Calculated properties

niobium pentoxide in Pbam, +1.5% isotropic strain within the (010) plane by PET-OMat-S (machine-learned potential) => volume 19.2 Å3/atom [lab value: unstrained Nb2O5 (C2/c): volume 11.91 Å³/atom (diffraction)]
Ge1 Hf1 O8 Zr2 in Imm2 by MACE-MPA-0+D3(BJ) (machine-learned potential) => volume 12.1 Å3/atom
Ga2 P1 Sb1 in R3m, -3% isotropic strain within the (0001) plane by r2SCAN meta-GGA => volume 23.3 Å3/atom
Pb2Sn2Se3S in I4/mmm by DFT (PBE) => volume 28.3 Å3/atom
quartz-type BPO4 in P3121 by MACE-MPA-0 (machine-learned potential) => volume 10.0 Å3/atom [lab value: volume 9.48 Å³/atom (diffraction)]
germanium nitride in P31c, at 8 GPa by DFT (PBEsol) => volume 11.9 Å3/atom
orthorhombic dinickel silicide by MACE-MPA-0 (machine-learned potential) => volume 11.0 Å3/atom [lab value: volume 10.87 Å³/atom (diffraction)]
orthorhombic ZnGeN2 in Pna21 by DFT (PBE) => volume 11.7 Å3/atom [lab value: volume 11.40 Å³/atom (diffraction)]
Ca1 Mo1 O8 Sr1 W1 in I-4, +2% isotropic strain within the (001) plane by DFT (PBE) => volume 14.7 Å3/atom
Ge4 S1 Se7 in C2 by r2SCAN meta-GGA => volume 27.7 Å3/atom
In6MoO12 in R-3 by PBEsol+U => volume 12.3 Å3/atom
CuPt-ordered GaInSb2 by DFT-LDA => volume 30.7 Å3/atom
normal spinel Mg2TiO4 in Fd-3m by PBE+U => volume 11.1 Å3/atom
bismuth monoiodide in P6_3/mmc by PBE+D3(BJ) => volume 45.7 Å3/atom [lab value: BiI (C2/m): volume 39.78 Å³/atom (diffraction)]
Ga1 In1 N2 in P3m1, uniaxial [0001] strain of +1.2% by GFN1-xTB (tight binding) => volume 15.1 Å3/atom
h-scandium nitride in P6_3/mmc by DFT-LDA => volume 12.8 Å3/atom [lab value: ScN (Fm-3m): volume 11.39 Å³/atom (diffraction)]